DFT results

Calculations on a neutral sulfur monovacancy in Zn3SSe2 (space group P3m1) (24-atom cell, μi = μi(pure element)) with PBE yield a formation energy of 3.52 eV. With HSE06@PBE, we obtain for PbCdSSe (space group R3m) a computed smallest direct gap of 1.797 eV. Calculations on Fe substituting for Co in CoNi2S4 (space group Fddd) (1 in 4) with RPBE (remark: doubtful: it includes the strain energy of another functional's geometry) yield a substitution energy of 0.07 eV. Calculations on the (110) surface of SnSi3 (space group C2/m) (3.9 Å film, hydrogen-capped) with r2SCAN yield a surface energy relative to the bulk and H2 molecules of 0.281 J/m². Calculations on a neutral Si vacancy (site 1 of 2) in GeSi5N8 (space group I-4) (28-atom cell) with r2SCAN+D3(BJ)-ATM yield a net spin moment of the cell of 4 μB and a largest spin moment on one atom of 0.510 μB. Calculations on the (100) surface of AlSnN2Br (space group I-4m2) (3.7 Å film) with PBEsol yield a computed band gap of 0.00 eV. With vdW-DF-C09, we obtain for Ge2Al2S5 (space group P-3m1) a formation energy of -0.89 eV per atom. With RPBE, we obtain for the (11-20) facet of WC-type TaC (10.6 Å thin film) a work function of 3.46 eV. In the lab, TaC (Fm-3m) shows a work function of 4.38 eV. With r2SCAN, we obtain for the (010) facet of Ta2VC3 (space group Immm) (10.9 Å thin film) a work function of 3.79 eV. Calculations on MnCo3 (space group P4/mmm) with PET-OMat-S (machine-learned potential) yield a bulk modulus of 148 GPa. With r2SCAN, we obtain for the (100) facet of β-Ga2O3 (17.9 Å thin film) (remark: doubtful: it includes the strain energy of another functional's geometry) a surface energy of 0.71 J/m². With PBEsol, we obtain for the (001) facet of fcc Co (15.6 Å thin film) a mean distance to the nearest neighbour of 2.425 Å, a distance between the film's outermost nuclei of 13.76 Å and a shortest distance between two atoms of 2.401 Å. With BLYP, we obtain for neutral antisite chromium on the hafnium sublattice (next to 3 C and 3 N) in CrHf2CN2 (space group P3m1) (supercell of 24 atoms) (remark: doubtful) a density of states within about 0.4 eV of the Fermi level of 0.283 states/eV per atom, a spin polarisation near the Fermi level of -36.53 %, a net spin moment of the cell of 5.981 μB and a largest spin moment on one atom of 2.356 μB. With PBE, we obtain for ScInAl2O6 (space group Imm2) a formation energy of -2.65 eV per atom. With PBEsol, we obtain for Ca4Te3Se (space group Pm-3m) a hole mass (harmonic mean over directions) of 0.310 m_e, a shear modulus (Hill average) of 26.98 GPa, a Young's modulus (Hill average) of 66.83 GPa, a highest zone-centre vibration of the computed cell of 192.4 cm⁻¹, an energy of mixing from CaTe and CaSe in the Fm-3m structure of 31.72 meV/atom and a Poisson's ratio (Hill average) of 0.238. Calculations on the (100) facet of TiSi (space group Cmmm) (7.3 Å thin film) with PBE (remark: doubtful: it includes the strain energy of another functional's geometry) yield a surface energy of 1.46 J/m².